Calculated properties

| Compound | Space group | System | Theory | Result | measured |
|---|---|---|---|---|---|
| K2PbSTe | P2_1/m | under +1.2% shear between [100] and [010] | hybrid DFT (HSE06) | calculated band gap 1.7 eV | - |
| Ca6SnO8 | Fm-3m | - | WC | calculated band gap 3.3 eV | - |
| Ta2HfSi3C6 | P3m1 | - | DFT-PBEsol | formation energy 0.0 eV/atom | - |
| Cs2PuCl6 | P-3m1 | - | HISS | volume 33 Å³/atom | volume = 32.26 Å³/atom (diffraction) |